How well do first-principles methods describe W2O2Te3Se4Cl8 (Cc)?

Volume
- calculated, r2SCAN+rVV10: 25.73 Å³/atom
- calculated, r2SCAN+U+rVV10: 25.73 Å³/atom
- lab: 25.97 Å³/atom (diffraction)